Computed values

[optB88-vdW] AlN (space group F-43m, #216), (001)-plane biaxial strain: +2%: volume = 10.9 Å^3/atom [experiment: unstrained AlN (P63mc): volume 10.43 Å³/atom (diffraction)]
[PBEsol] B2AsP (space group P-4m2): volume = 12.6 Å^3/atom
[HSE06] Re2N (space group P6_3/mmc, #194): volume = 11.2 Å^3/atom
[PBEsol+D3(BJ)] rock-salt CdS, under uniaxial strain of +1% in the [111] direction: volume = 19.0 Å^3/atom [experiment: unstrained CdS (F-43m): volume 24.81 Å³/atom (diffraction)]
[WC] InGaAsP (space group I212121): volume = 24.1 Å^3/atom
[MACE-MPA-0 (machine-learned potential)] TaLi3Se2Te2 (space group Cmm2, #35): volume = 33.8 Å^3/atom
[WC] NaC (space group Immm, #71): volume = 17.7 Å^3/atom [experiment: volume 18.05 Å³/atom (diffraction)]
[PBEsol] Ni2PtAl3 (space group Cmmm): volume = 12.7 Å^3/atom
[HSE06] B5N4Sb (space group Imm2, #44): volume = 7.9 Å^3/atom
[r2SCAN+SOC] AuB3 (space group P-6m2, #187): volume = 9.4 Å^3/atom
[PBEsol] Ga3NiRh2Zr3 (space group P-62m, #189): volume = 16.1 Å^3/atom
[PET-OMat-S (machine-learned potential)] HfZr2Cu (space group P4/mmm), +1.6% biaxial strain in the (001) plane: volume = 20.3 Å^3/atom
[vdW-DF2] NbTiZr2Ge2 (space group P-4m2, #115): volume = 19.6 Å^3/atom
[HSE06] Ag10PtAu (space group Fmmm), +3% biaxial strain in the (100) plane: volume = 18.0 Å^3/atom
[r2SCAN+SOC] AlNiGe (space group F-43m, #216), external pressure of 12 GPa: volume = 13.5 Å^3/atom
[LDA] Pd2YMg (space group P4/mmm, #123): volume = 17.7 Å^3/atom
[PBEsol] In2SnSe (space group I-42d): volume = 32.6 Å^3/atom
[LDA] HfS2 (space group P6_3mc, #186): volume = 21.1 Å^3/atom
[LDA] CuCa5 (space group P4/mmm, #123): volume = 32.8 Å^3/atom
[PBEsol] BaRu2Sb2 (space group I4/mmm): volume = 23.4 Å^3/atom
[PBEsol] Nb4B2SnAs (space group P-6m2): volume = 15.3 Å^3/atom
[r2SCAN] ScBiO3 (space group Cc): volume = 13.8 Å^3/atom [experiment: ScBiO3 (C2): volume 13.73 Å³/atom (diffraction)]
[HISS] HgCu2GeS2Te2 (space group C2, #5), (010)-plane biaxial strain: +2%: volume = 24.3 Å^3/atom
[PBEsol] ZnV (space group P2_1/m, #11): volume = 13.1 Å^3/atom
[r2SCAN+D3(BJ)] ThMgIBr5 (space group Cm, #8): volume = 36.3 Å^3/atom
[PBEsol] CdHgS2 (space group R3m), at 6 GPa: volume = 23.1 Å^3/atom
[MACE-MPA-0 (machine-learned potential)] ordered Ga2Si0.5Ge1.5O7 (space group R-3m, #166): volume = 9.7 Å^3/atom
[r2SCAN+D3(BJ)] CdK2SiSe4 (space group I-4, #82): volume = 29.1 Å^3/atom
[PBEsol] Zn2CdSSe2 (space group Cm, #8): volume = 23.0 Å^3/atom
[HSE06] Si5C2Ge3 (space group R3m), at 4 GPa: volume = 15.9 Å^3/atom
[PET-OMat-S (machine-learned potential)] YPd2Ge2 (space group I4/mmm), -0.5% uniaxial strain along [100]: volume = 18.5 Å^3/atom
[PBEsol] In4BAs4Sb (space group R3m): volume = 26.5 Å^3/atom